Simulation summary

| compound | symmetry | theory | cell volume per atom [Å^3/atom] | experiment |
|---|---|---|---|---|
| monoclinic Zr6N5 | C2/m, monoclinic | r2SCAN | 13 | - |
| tetragonal ScFe2Ge | I4/mmm, tetragonal | r2SCAN | 15 | - |
| tetragonal LiCaMgInTe4 | I-4, tetragonal | r²SCAN+rVV10 | 36 | - |
| monoclinic ThB2O5 | P21/c, monoclinic | HSE06 | 10 | ThB2O5 (C2/c): volume = 12.59 Å³/atom (diffraction) |
| triclinic Ca16Hf15TeO48 | P1, triclinic | PBE0 | 13 | - |
| monoclinic MgRu4Al7 | C2, monoclinic | r2SCAN | 14 | - |
| tetragonal PbZr2O2 | I4/mmm, tetragonal | r2SCAN | 16 | - |
| Hf2TaWC4 | P63/mmc | r2SCAN | 11 | - |
| Sm2HfN3 | C2/c | r2SCAN | 14 | - |
| rhombohedral KNa4CuP2 | R-3m, rhombohedral | r2SCAN | 23 | - |
| triclinic TiNbO3(PO4) | P1, triclinic | r2SCAN | 11 | - |
| tetragonal Li2CdTiTe4 | I-42m, tetragonal | r²SCAN+rVV10 | 31 | - |
| InTe | P63/mmc | r²SCAN+rVV10 | 36 | InTe (Fm-3m): volume = 29.22 Å³/atom (diffraction) |
| tetragonal TiTa2O6 | P42/mnm, tetragonal | r2SCAN | 12 | - |
| triclinic Ca(HSO4)2 | P-1, triclinic | r²SCAN+rVV10 | 12 | - |
| Sc3GaB4 | P-6m2 | r2SCAN | 13 | - |